{"compound": "rhombohedral Zn₃InPTe₃", "space_group": "No. 160", "method": "r²SCAN", "bulk modulus B0 [GPa]": 54}
{"compound": "SrPt2Al", "space_group": "R-3m", "method": "PBEsol", "bulk modulus B0 [GPa]": 73}
{"compound": "monoclinic TcOsGa₂AlGe", "space_group": "No. 5", "method": "r²SCAN", "bulk modulus B0 [GPa]": 195}
{"compound": "La3RuON4", "space_group": "I4/mcm", "method": "r2SCAN+rVV10", "bulk modulus B0 [GPa]": 143}
{"compound": "orthorhombic Cr₂O₃ (chromia)", "space_group": "No. 71", "method": "r2SCAN+U", "bulk modulus B0 [GPa]": 190, "experiment": "Cr2O3 (eskolaite, R-3c): bulk modulus = 234 GPa (single crystal, 298 K, adiabatic)"}
{"compound": "Ti3Mo2Ge3", "space_group": "P63/mcm", "method": "r²SCAN", "bulk modulus B0 [GPa]": 168}
{"compound": "BeInCl2", "space_group": "P-4m2", "method": "r²SCAN", "bulk modulus B0 [GPa]": 14}
{"compound": "A7 phosphorus", "space_group": "No. 166", "method": "r2SCAN+D4", "bulk modulus B0 [GPa]": 69, "experiment": "bulk modulus = 46 GPa (rhombohedral, powder, high-pressure phase, extrapolated to zero pressure, diamond anvil XRD)"}
{"compound": "zinc blende gallium antimonide", "method": "r2SCAN+rVV10", "bulk modulus B0 [GPa]": 56, "experiment": "bulk modulus = 56.1 GPa (4-coordinated)"}
{"compound": "BaCaLa2O2F6", "space_group": "Pmma", "method": "r²SCAN", "bulk modulus B0 [GPa]": 91}
{"compound": "tetragonal GeSiS₄", "space_group": "No. 115", "method": "r2SCAN+rVV10", "bulk modulus B0 [GPa]": 36}
{"compound": "orthorhombic Mg₂MnCu₃Bi₃", "space_group": "No. 44", "method": "r²SCAN", "bulk modulus B0 [GPa]": 67}
{"compound": "2H delafossite copper aluminum oxide", "method": "r2SCAN+U", "bulk modulus B0 [GPa]": 185, "experiment": "CuAlO2 (R-3m): bulk modulus = 200 GPa (high-pressure X-ray diffraction)"}
{"compound": "orthorhombic HfTiO₄ (hafnium titanate)", "space_group": "No. 29", "method": "r²SCAN", "bulk modulus B0 [GPa]": 191, "experiment": "HfTiO4 (columbite-type (alpha-PbO2), disordered cations, Pbcn): bulk modulus = 147 GPa (ceramic, 300 K, high-pressure x-ray diffraction)"}
{"compound": "Sr2Rh5B4", "space_group": "Fmmm", "method": "r²SCAN", "bulk modulus B0 [GPa]": 162}
{"compound": "tetragonal Ti₂Nb₃Co₄CuGe₅", "space_group": "No. 119", "method": "r²SCAN", "bulk modulus B0 [GPa]": 175}
{"compound": "HBO2", "space_group": "P21", "method": "r²SCAN", "bulk modulus B0 [GPa]": 80}
{"compound": "cubic Y₃SnN", "space_group": "No. 221", "method": "r²SCAN", "bulk modulus B0 [GPa]": 95}
{"compound": "Rb3LiBr4", "space_group": "R-3c", "method": "r2SCAN+rVV10", "bulk modulus B0 [GPa]": 16}
{"compound": "orthorhombic KTlRe₂O₈", "space_group": "No. 31", "method": "r²SCAN", "bulk modulus B0 [GPa]": 23}
{"compound": "Ga4GeSi2As6Se3", "space_group": "C2", "method": "r²SCAN", "bulk modulus B0 [GPa]": 52}
{"compound": "cubic KBaNb₂O₆", "space_group": "No. 225", "method": "r²SCAN", "bulk modulus B0 [GPa]": 192}
{"compound": "rhombohedral Li₁₂Mg₄Pd₅Ge₅Te₃", "space_group": "No. 160", "method": "r2SCAN+rVV10", "bulk modulus B0 [GPa]": 56}
{"compound": "rhombohedral Mg₅Re₂H₁₂", "space_group": "No. 166", "method": "r²SCAN", "bulk modulus B0 [GPa]": 67}